HfTaSi (space group Ima2, orthorhombic) | PBEsol | lattice parameter along the a axis 5.108 Å | lattice constant b 6.302 Å | unit-cell edge length c 6.291 Å | crystal density 12.71 g/cc | mean nearest-neighbour distance 2.639 Å | minimum atomic pair distance r<sub>min</sub> 2.554 Å
Sn<sub>2</sub>SSe (space group R-3m, rhombohedral) | PBEsol | lattice parameter along the a axis 4.130 Å | unit-cell edge length c 20.20 Å | crystal density 5.817 g/cc | mean nearest-neighbour distance 2.899 Å | minimum atomic pair distance r<sub>min</sub> 2.878 Å
MnGa (space group P2<sub>1</sub>3, cubic) | PBEsol | lattice parameter along the a axis 4.717 Å | crystal density 7.892 g/cc | mean nearest-neighbour distance 2.451 Å | minimum atomic pair distance r<sub>min</sub> 2.451 Å
SiGeC<sub>2</sub> (space group P-4m2, tetragonal) | r2SCAN | lattice parameter along the a axis 3.156 Å | unit-cell edge length c 8.920 Å | crystal density 4.663 g/cc | mean nearest-neighbour distance 1.922 Å | shortest distance between non-H atoms 1.897 Å
Pb5SnS3Se3 (space group P1) | PBEsol | lattice parameter along the a axis 4.221 Å | lattice constant b 7.321 Å | unit-cell edge length c 11.18 Å
B2 nickel monoaluminide | PBE | lattice parameter along the a axis 2.893 Å | crystal density 5.877 g/cc | mean nearest-neighbour distance 2.505 Å | average distance from Ni to its 8 nearest neighbors 2.505 Å; vs experiment: a = 2.881 Å (diffraction), density = 5.86 g/cm³
HfZr2TiSi4 (space group Pm), Nb substituting for Zr (site 1 of 2), 12.5% Nb | PBE | lattice parameter along the a axis 5.225 Å | lattice constant b 3.750 Å | unit-cell edge length c 6.855 Å | average distance from the dopant site to its 7 nearest neighbors 2.694 Å | relative change in volume per atom -0.960 %
TiTaSi<sub>4</sub> (space group F222, orthorhombic) | PBEsol | lattice parameter along the a axis 4.776 Å | lattice constant b 8.248 Å | unit-cell edge length c 8.560 Å